DFT results

* GaAs, (110) plane strained biaxially by +1%: PBE+D3 average volume per atom 24.2 A^3/atom; vs lab value: unstrained GaAs (F-43m): volume 22.59 Å³/atom (diffraction)